Calculated properties

According to MS2, In4(P2S6)3 [P21/c, No. 14] has a calculated least direct gap of 1.96 eV.
At the HSEsol level, ReCl3 [R-3m, No. 166] (remark: it relaxed far from the starting structure) shows a volume of 28.5 Å³/atom. In the lab, it shows a volume of 26.13 Å³/atom (diffraction).
At the HSE06+D3 level, Bi2MnTe4 [R-3m, No. 166] (remark: D3 may have made this false) shows a spin moment of Mn of 4.54 μB. Measurements on it find an ordered moment of 4.04 μB (for Mn, 10 K, neutron powder diffraction).
At the revTPSS level, KI [Fm-3m, No. 225] shows a TO phonon at Γ of 90.5 cm⁻¹. In experiments on it, the zone-centre TO phonon is 101 cm⁻¹ (cubic).
According to PBE0, HfAu [P4/nmm, No. 129] has a volume of 19.4 Å³/atom.
According to MS2, ZnS2 [Pa-3] has a calculated least direct gap of 2.26 eV.
According to MS2, CdSb [Pbca] has an isotropic shear modulus of 19.9 GPa, an isotropic Young's modulus of 52.4 GPa, an isotropic Poisson's ratio of 0.317, an elastic constant C11 of 72.4 GPa, an elastic constant C12 of 36.3 GPa and an elastic constant C13 of 29.8 GPa.
According to revPBE+D3, Sc2Co [I4/mcm, No. 140] has an energy of formation of -0.26 eV/atom. As measured, Sc2Co (I4/mcm) has a formation enthalpy of -80.09 kJ/mol (powder, direct synthesis calorimetry).
According to GGA-PBE, NbMn2 [P63/mmc, No. 194] (remark: in its own antiferromagnetic order) has a net moment of 0.00 μB/atom.
According to HSEsol, monticellite (CaMgSiO4) [Pnma] has an elastic constant C33 of 238 GPa, an elastic constant C44 of 65.7 GPa and an elastic constant C66 of 53.3 GPa.
According to RPBE, cubic Sc2O3 [Ia-3] (remark: of the electrons alone, at long wavelengths) has a refractive index of 2.14 and a birefringence of 0.000. In the lab, it shows a refractive index of 1.99.
At the r2SCAN+D3 level, RbInS2 [C2/c, No. 15] shows an energy of formation of -1.19 eV/atom.